DFT results

With PBE+U, we obtain for Gd12Co4GaAl [Immm] an a of 9.385 angstrom, a unit cell dimension b of 9.666 angstrom and a lattice parameter c of 10.14 angstrom. With PBE, we obtain for SnCSi6 [P-42m] an a of 5.379 angstrom, a lattice parameter c of 5.256 angstrom, a volumetric mass density of 3.267 g/cm³, a mean nearest-neighbour distance of 2.176 angstrom, a minimum first-shell distance around C of 2.027 angstrom and a longest C–neighbour distance in the first coordination sphere of 2.027 angstrom. Calculations on BaSr2Ti3O9 [P-3m1] (+1% biaxial strain in the (11-20) plane) with PBEsol yield an a of 5.576 angstrom, a lattice parameter c of 6.850 angstrom, a volumetric mass density of 5.447 g/cm³, a mean nearest-neighbour distance of 2.123 angstrom, a minimum first-shell distance around Sr of 2.747 angstrom and a longest Sr–neighbour distance in the first coordination sphere of 2.812 angstrom. Calculations on PbSiGe2 [P3m1] (-1.6% uniaxial strain along [1-100]) with PBEsol yield an a of 4.119 angstrom, a lattice parameter c of 13.88 angstrom, a volumetric mass density of 6.127 g/cm³, a mean nearest-neighbour distance of 2.484 angstrom, a minimum first-shell distance around Si of 2.352 angstrom and a longest Si–neighbour distance in the first coordination sphere of 2.686 angstrom. With PBE, we obtain for orthorhombic O4 Si1 Sn1 [Ima2, no. 46] an a of 5.570 angstrom, a unit cell dimension b of 9.522 angstrom, a lattice parameter c of 10.84 angstrom, a volumetric mass density of 2.435 g/cm³ and a mean nearest-neighbour distance of 1.731 angstrom. With PBE, we obtain for NiAs-type MoN [P6$_{3}$/mmc, no. 194] an a of 2.857 angstrom, a lattice parameter c of 5.673 angstrom, a volumetric mass density of 9.104 g/cm³ and a mean nearest-neighbour distance of 2.176 angstrom. Experiment gives MoN (phase not stated) a density of 9180 kg/m³, or 9.18 g/cm³. Calculations on tetragonal Ge2 Hf1 O8 Sn1 [I-4, no. 82] (+1.6% uniaxial deformation along [001]) with PBEsol yield an a of 4.816 angstrom, a lattice parameter c of 10.76 angstrom, a volumetric mass density of 7.594 g/cm³, a mean nearest-neighbour distance of 1.837 angstrom, a minimum first-shell distance around Hf of 2.090 angstrom and a longest Hf–neighbour distance in the first coordination sphere of 2.281 angstrom. Calculations on SrHfNi4Si4 [#12] ((010) plane strained biaxially by +1.5%) with PBEsol yield an a of 10.41 angstrom, a unit cell dimension b of 3.840 angstrom, a lattice parameter c of 7.936 angstrom, a volumetric mass density of 6.929 g/cm³, a mean nearest-neighbour distance of 2.396 angstrom and a minimum first-shell distance around Hf of 2.932 angstrom. Calculations on La2Lu2Si3 [P-6m2] (at 1.5 GPa) with r2SCAN yield an a of 4.633 angstrom, a lattice parameter c of 11.23 angstrom, a volumetric mass density of 5.664 g/cm³, a mean nearest-neighbour distance of 2.734 angstrom and a d$_{avg}$ (Lu site to first-shell neighbours) of 2.849 angstrom. With PBEsol, we obtain for monoclinic intermetallic SrGa$_{2}$Al$_{2}$ [C2/m, no. 12] an a of 11.85 angstrom, a unit cell dimension b of 4.416 angstrom, a lattice parameter c of 8.845 angstrom, a volumetric mass density of 4.364 g/cm³, a mean nearest-neighbour distance of 2.744 angstrom and a β (conventional cell) of 112.4 degrees. Calculations on Cd5SeTe4 [I4/mmm] (at 1 GPa) with r2SCAN yield an a of 4.220 angstrom, a lattice parameter c of 30.05 angstrom, a volumetric mass density of 7.146 g/cm³, a mean nearest-neighbour distance of 2.917 angstrom, a minimum first-shell distance around Se of 2.808 angstrom and a longest Se–neighbour distance in the first coordination sphere of 2.984 angstrom. Calculations on triclinic Fe1 Ge4 O16 Zn7 [P-1, no. 2] with PBE+U yield an a of 5.006 angstrom, a unit cell dimension b of 6.201 angstrom and a lattice parameter c of 10.87 angstrom. Calculations on monoclinic cobalt platinum nickel silicide (CoPt$_{2}$NiSi$_{4}$) [Pm, no. 6] with PBE yield an a of 5.321 angstrom, a unit cell dimension b of 3.479 angstrom, a lattice parameter c of 5.902 angstrom, a volumetric mass density of 9.426 g/cm³, a mean nearest-neighbour distance of 2.336 angstrom and a β (conventional cell) of 90.55 degrees. With PBEsol, we obtain for GdLaRu4Si4 [Cmmm] (+1% biaxial strain in the (010) plane) an a of 5.964 angstrom, a unit cell dimension b of 9.600 angstrom, a lattice parameter c of 5.962 angstrom, a volumetric mass density of 7.907 g/cm³, a mean nearest-neighbour distance of 2.540 angstrom and a minimum first-shell distance around Ru of 2.374 angstrom. With r2SCAN, we obtain for Ru3IrO8 [C2/m] an a of 8.973 angstrom, a unit cell dimension b of 6.266 angstrom, a lattice parameter c of 4.485 angstrom, a volumetric mass density of 8.210 g/cm³, a mean nearest-neighbour distance of 1.944 angstrom and a β (conventional cell) of 90.03 degrees. With PBE+D3(BJ), we obtain for W2Mo2S3Se5 [P3m1] (-1.5% biaxial strain in the (0001) plane) an a of 3.180 angstrom, a lattice parameter c of 25.11 angstrom, a volumetric mass density of 7.933 g/cm³, a mean nearest-neighbour distance of 2.459 angstrom, a minimum first-shell distance around Mo of 2.397 angstrom and a longest Mo–neighbour distance in the first coordination sphere of 2.517 angstrom. With r2SCAN+rVV10, we obtain for trigonal Ge2 Sc2 Te5 [P-3m1, no. 164] (biaxial ε$_{∥}$ = +1%, (11-20) plane) an a of 4.198 angstrom, a lattice parameter c of 17.26 angstrom, a volumetric mass density of 5.545 g/cm³, a mean nearest-neighbour distance of 2.912 angstrom, a minimum first-shell distance around Sc of 2.842 angstrom and a longest Sc–neighbour distance in the first coordination sphere of 3.104 angstrom. Calculations on Cs2PbS3 [Cmcm] with PBEsol yield an a of 12.77 angstrom, a unit cell dimension b of 9.146 angstrom, a lattice parameter c of 7.092 angstrom, a volumetric mass density of 4.564 g/cm³ and a mean nearest-neighbour distance of 2.842 angstrom. Calculations on monoclinic vanadium cobalt nickel silicide (V$_{3}$Co$_{4}$NiSi$_{4}$) [Pm, no. 6] (biaxial ε$_{∥}$ = -2.4%, (001) plane) with PBE yield an a of 5.722 angstrom, a unit cell dimension b of 3.481 angstrom, a lattice parameter c of 6.996 angstrom, a volumetric mass density of 6.667 g/cm³, a mean nearest-neighbour distance of 2.303 angstrom and a minimum first-shell distance around V of 2.470 angstrom. With PBE, we obtain for tetragonal cesium lanthanum tantalum oxide (Cs$_{2}$LaTa$_{2}$O$_{8}$) [P4/mmm, no. 123] an a of 3.916 angstrom, a lattice parameter c of 15.40 angstrom, a volumetric mass density of 6.289 g/cm³ and a mean nearest-neighbour distance of 2.314 angstrom. With PBE, we obtain for cubic intermetallic La$_{5}$Fe$_{3}$Al$_{2}$ [I2$_{1}$3, no. 199] an a of 9.765 angstrom. Calculations on orthorhombic intermetallic MnCoPtNi [Pmmm, no. 47] (biaxial ε$_{∥}$ = +3%, (001) plane) with PBE yield an a of 3.792 angstrom, a unit cell dimension b of 3.805 angstrom, a lattice parameter c of 3.625 angstrom, a volumetric mass density of 11.67 g/cm³, a mean nearest-neighbour distance of 2.623 angstrom and a minimum first-shell distance around Ni of 2.623 angstrom. With PBEsol, we obtain for rhombohedral cobalt indium lead sulfide (Co$_{3}$InPbS$_{2}$) [R-3m, no. 166] (biaxial ε$_{∥}$ = -4.5%, (0001) plane) an a of 5.056 angstrom, a lattice parameter c of 13.86 angstrom, a volumetric mass density of 9.139 g/cm³, a mean nearest-neighbour distance of 2.274 angstrom, a minimum first-shell distance around Co of 2.132 angstrom and a longest Co–neighbour distance in the first coordination sphere of 2.132 angstrom. With PBE, we obtain for hexagonal palladium cobalt ruthenium germanide (PdCo$_{2}$RuGe$_{2}$) [P-6m2, no. 187] (pressure: 5 GPa) an a of 4.203 angstrom, a lattice parameter c of 5.148 angstrom, a volumetric mass density of 9.922 g/cm³, a mean nearest-neighbour distance of 2.462 angstrom, a minimum first-shell distance around Co of 2.532 angstrom and a longest Co–neighbour distance in the first coordination sphere of 2.757 angstrom. Calculations on rhombohedral Ge2 Si1 Sn1 [R3m, no. 160] with PBEsol yield an a of 4.117 angstrom, a lattice parameter c of 40.50 angstrom, a volumetric mass density of 4.895 g/cm³ and a mean nearest-neighbour distance of 2.476 angstrom. With r2SCAN, we obtain for jadeite (NaAlSi$_{2}$O$_{6}$) [C2/c, no. 15] (biaxial ε$_{∥}$ = +0.75%, (001) plane) an a of 9.498 angstrom, a unit cell dimension b of 8.620 angstrom, a lattice parameter c of 5.224 angstrom, a volumetric mass density of 3.303 g/cm³, a mean nearest-neighbour distance of 1.717 angstrom and a minimum first-shell distance around Si of 1.599 angstrom. Measurements on NaAlSi2O6 (C2/c) find a = 9.428, b = 8.565, c = 5.226 Å (single crystal, single-crystal X-ray diffraction, on the paper's own axes). Measurements on unstrained NaAlSi2O6 (jadeite, C2/c) find a density of 3.34 g/cm³ (natural jade). Calculations on trigonal europium manganese tantalum oxide (Eu$_{3}$MnTa$_{2}$O$_{9}$) [P-3m1, no. 164] with PBE+U yield an a of 5.769 angstrom and a lattice parameter c of 7.112 angstrom. Calculations on rhombohedral magnesium scandium gallium oxide (MgScGaO$_{4}$) [R3m, no. 160] (biaxial ε$_{∥}$ = +0.8%, (0001) plane) with PBEsol yield an a of 3.326 angstrom, a lattice parameter c of 24.85 angstrom, a volumetric mass density of 4.248 g/cm³, a mean nearest-neighbour distance of 1.976 angstrom, a minimum first-shell distance around Ga of 1.919 angstrom and a longest Ga–neighbour distance in the first coordination sphere of 1.962 angstrom. With r2SCAN, we obtain for beta-Zr [Im-3m, no. 229] an a of 3.580 angstrom, a volumetric mass density of 6.605 g/cm³, a mean nearest-neighbour distance of 3.100 angstrom, a minimum first-shell distance around Zr of 3.100 angstrom and a longest Zr–neighbour distance in the first coordination sphere of 3.100 angstrom. In experiments on Zr (Im-3m), a = 3.61 Å (bcc) and the density is 6.47 g/cm³ (β, bcc, high-temperature phase, actual measurement temperature unclear). Calculations on rhombohedral C7 Si6 Sn1 [R3m, no. 160] with PBE yield an a of 3.165 angstrom, a lattice parameter c of 54.62 angstrom, a volumetric mass density of 3.902 g/cm³, a mean nearest-neighbour distance of 1.906 angstrom, a minimum first-shell distance around Sn of 2.057 angstrom and a longest Sn–neighbour distance in the first coordination sphere of 2.213 angstrom. With PBE+D3(BJ), we obtain for trigonal S1 Se3 W2 [P3m1, no. 156] an a of 3.245 angstrom, a lattice parameter c of 12.61 angstrom, a volumetric mass density of 9.188 g/cm³ and a mean nearest-neighbour distance of 2.493 angstrom. Calculations on monoclinic iron nickel sulfide (FeNiS$_{4}$) [P2/m, no. 10] with LDA yield an a of 4.445 angstrom, a unit cell dimension b of 3.387 angstrom, a lattice parameter c of 5.362 angstrom, a volumetric mass density of 4.994 g/cm³, a mean nearest-neighbour distance of 2.184 angstrom and a β (conventional cell) of 91.33 degrees.